Calculated properties

Task: estimate the PBEsol result for a two-dimensional structure of PtZrSSe3 (isotropic in-plane strain of +1.5%) (remark: doubtful).
Answer: EA 4.85 eV

Q: What does WC give for B2 NiAl [Pm-3m] (-1.6% biaxial strain in the (110) plane)?
A: The density of states within about 0.2 eV of the Fermi energy is 0.404 states/eV per atom and the Fermi-surface average of vF is 7.422 10⁵ m/s.

Task: estimate the PBE result for B6P [R-3m, rhombohedral] (ε = +1% along [0001], all other strain components zero) (remark: without LO-TO splitting).
Answer: highest Γ-point phonon frequency 1025 1/cm

Task: estimate the LDA result for In3P2As [P3m1, trigonal] (-0.75% equibiaxial strain in (0001)).
Answer: ε⊥ (normal to the (0001) plane) 0.471 %

Task: estimate the r²SCAN result for GdHgPb [P63/mmc] (remark: doubtful: it includes the strain energy of another functional's geometry).
Answer: formation energy per atom -0.37 eV per atom

Q: What does PBE give for the titanium ruthenium nickel arsenide Ti3RuNi2As3 [Amm2, orthorhombic]?
A: The magnetic moment per atom is 0.00 Bohr magnetons per atom.

Q: What does LDA give for the strontium hafnium zirconium oxide Sr2HfZrO6 [I4/m, tetragonal] (ε_biax = +1.6% in the (001) plane, all other strains zero)?
A: The orientationally averaged effective hole mass (harmonic average) is 2.109 m_0, the energy difference ΔE with respect to the unstrained lattice is 7.776 meV atom⁻¹ and the mean biaxial stress (tension positive) is 5.633 GPa.

Task: estimate the r²SCAN result for Pb4Zr2Sb2O13 [Imm2] (at 3 GPa) (remark: doubtful).
Answer: orientationally averaged effective hole mass (harmonic average) 0.929 m_0

Task: estimate the PBE+D3 result for In3BP4 [P-43m] (remark: without LO-TO splitting).
Answer: highest Γ-point phonon frequency 539 1/cm

Task: estimate the PBE result for a two-dimensional structure of tungsten molybdenum telluride WMoTe4 (isotropic in-plane strain of +0.8%).
Answer: mean nearest-neighbour (NN) spacing 2.737 Å, distance between the outermost atomic planes 3.597 Å, minimum first-shell distance around Mo 2.736 Å and maximum distance from Mo to its first-shell neighbors 2.738 Å

Q: What does r²SCAN+D3(BJ) give for Nb3ReS4Se4 [P3m1] (-2% biaxial strain in the (0001) plane)?
A: The volume per atom is 19.6 A^3/atom.

Q: What does PET-OMat-S (machine-learned potential) give for FeGa3 [P42/mnm]?
A: The volume per atom is 16.1 A^3/atom.
As measured, it has a volume of 16.12 Å³/atom (diffraction).

Task: estimate the PET-MAD-S 1.6 (machine-learned potential) result for GaAl3PAs3 [R3m, rhombohedral] (-2% equibiaxial strain in (0001)).
Answer: volume per atom 21.6 A^3/atom

Task: estimate the PBE result for the strontium vanadium niobium oxide Sr2VNbO6 [P4/mmm, tetragonal] (ε_biax = -2.25% in the (001) plane, all other strains zero).
Answer: mean nearest-neighbour (NN) spacing 2.110 Å, minimum first-shell distance around V 1.931 Å and maximum distance from V to its first-shell neighbors 1.992 Å

Task: estimate the PET-OMat-S (machine-learned potential) result for TiMo3Co8 [P-4m2] (+2% biaxial strain in the (001) plane).
Answer: energy difference ΔE with respect to the unstrained lattice 10.58 meV atom⁻¹ and mean biaxial stress (tension positive) 6.810 GPa

Q: What does r²SCAN give for rock-salt LaP [Fm-3m] (+2.4% biaxial strain in the (001) plane) (remark: doubtful: the gap is so narrow that the bands may be crossed or inverted)?
A: The theoretical energy gap is 0.11 eV.

Q: What does LAK give for Mn3TeO6 [R-3, rhombohedral] (remark: not the ground state)?
A: The magnetic moment per atom is 1.50 Bohr magnetons per atom.

Q: What does HSEsol give for a sheet of As2Br2ClI3 (remark: doubtful)?
A: The EA is 4.00 eV.

Q: What does PBE+D3(BJ) give for WSTe [R3m, rhombohedral] (1 GPa)?
A: The effective mass of electrons is 0.42 m_0.

Q: What does PBE give for the platinum germanide Pt2Ge [P63/mmc, hexagonal] (5 GPa)?
A: The density of states within about 0.2 eV of the Fermi energy is 0.638 states/eV per atom.

Task: estimate the PBE result for B2PN [P-4m2, tetragonal].
Answer: orientationally averaged effective hole mass (harmonic average) 0.279 m_0, G_Hill 209.5 GPa, Young's modulus (Voigt–Reuss–Hill average) 477.3 GPa, C11 496.2 GPa and C12 36.47 GPa

Task: estimate the PBEsol result for dhcp Mg (initialized in the P63/mmc phase) (remark: doubtful).
Answer: density of states within about 0.2 eV of the Fermi energy 0.463 states/eV per atom and Fermi-surface average of vF 8.823 10⁵ m/s

Q: What does LDA give for the cadmium mercury selenide Cd4HgSe5 [P3m1, trigonal] (ordered P3m1 structure with 20% unlike-atom pairs)?
A: The formation energy per atom is -0.46 eV per atom.

Task: estimate the PET-OMat-S (machine-learned potential) result for ZnTi2P2Cl2 [Cm, monoclinic] (remark: without LO-TO splitting).
Answer: highest Γ-point phonon frequency 382 1/cm

Q: What does HSE06 give for 2H-WSSe?
A: The theoretical direct band gap is 2.232 eV.
When WSSe (alloy, P63/mmc) is measured, the optical gap is 1.77 eV (1 layer, micro-photoluminescence peak).

Task: estimate the PET-OMAD-S (machine-learned potential) result for AuF [Fm-3m] (remark: doubtful: the cell is unstable against strain in DFT).
Answer: C11 71.34 GPa, C12 120.1 GPa and C44 -20.99 GPa

Task: estimate the SCAN result for rocksalt NbC [Fm-3m, cubic].
Answer: theoretical energy gap 0.00 eV
When it is measured, the band gap is 0 eV (a metal, no gap).

Task: estimate the PBEsol result for rutile CrO2 [P42/mnm, tetragonal] (remark: not the ground state).
Answer: density of states within about 0.2 eV of the Fermi energy 0.653 states/eV per atom and maximum site-projected spin moment 1.739 μB

Q: What does PBE+U give for the sodium magnesium nickel fluoride Na2MgNiF7 [Imma, orthorhombic]?
A: The volume per atom is 12.6 A^3/atom.

Task: estimate the PBE result for the tantalum carbide TaC [P63/mmc, hexagonal] (remark: without LO-TO splitting).
Answer: highest Γ-point phonon frequency 694 1/cm

Q: What does HSE06 give for the magnesium cadmium selenide Mg4CdSe5 [R3m, rhombohedral]?
A: The theoretical energy gap is 2.58 eV.

Q: What does r²SCAN give for α-GeTe [R3m, rhombohedral] (6 GPa)?
A: The volume per atom is 24.6 A^3/atom.
Measurements on GeTe (Fm-3m) at ambient pressure find a volume of 27.27 Å³/atom (diffraction).